DFT results

We ran r²SCAN-L on D022 titanium trialuminide and found that its atomic volume is 15.5 A^3/atom.
When C54 Al2Ru is calculated with DFT (LDA), the atomic volume is 13.4 A^3/atom.
We ran DFT (LDA) on Sc4Te3 (#166) and found that its atomic volume is 24.3 A^3/atom.
We ran r²SCAN+D3(BJ) on AgBaNaS4Sn (#82) and found that its atomic volume is 25.3 A^3/atom.
We ran DFT-HSE06 on Nb5Pb3 (#65) and found that its atomic volume is 20.0 A^3/atom.
We ran DFT (LDA) on Br2CsFSn (#11) (at p = 6 GPa) and found that its atomic volume is 23.9 A^3/atom.
When tetragonal zircon BVO is calculated with AM05, the atomic volume is 14.7 A^3/atom. In the lab, BiVO4 (I41/amd) shows a volume of 14.63 Å³/atom (diffraction).
We ran DFT-PBEsol on aluminum monoxycarbide (#166) (+1.5% equibiaxial strain in (10-10)) and found that its atomic volume is 10.2 A^3/atom.
When SiZr5 (#155) is calculated with rMS-RPBEl, the atomic volume is 21.4 A^3/atom.
We ran SevenNet-0 (machine-learned potential) on KLaO2 (#194) and found that its atomic volume is 19.0 A^3/atom. In the lab, KLaO2 (R-3m) shows a volume of 18.49 Å³/atom (diffraction).
We ran DFT-r2SCAN on Cu4Al3GaGe4 (I4mm) and found that its atomic volume is 15.6 A^3/atom.
When ordered In0.75Al0.25As0.5Sb0.5 (#156) is calculated with mBEEF, the atomic volume is 30.2 A^3/atom.
When AlPd3 (#127) is calculated with SevenNet-l3i5 (machine-learned potential), the atomic volume is 15.1 A^3/atom.
When carbon dioxide (#167) (at p = 3 GPa) is calculated with r²SCAN+D3(BJ), the atomic volume is 11.7 A^3/atom. In experiments on CO2 (Pa-3) at ambient pressure, the volume is 14.82 Å³/atom (150 K, diffraction).
We ran DFT-r2SCAN on tantala (#59) (+1.5% [010] uniaxial strain) and found that its atomic volume is 13.9 A^3/atom. Experimentally, unstrained Ta2O5 (Pmmm) has a volume of 12.73 Å³/atom (diffraction).
When Ga2Se2Te (I41md) (-0.5% uniaxial strain along [001]) is calculated with PET-OMat-S (machine-learned potential), the atomic volume is 30.2 A^3/atom. Experimentally, unstrained Ga2Se2Te (I41md) has a volume of 28.26 Å³/atom (diffraction).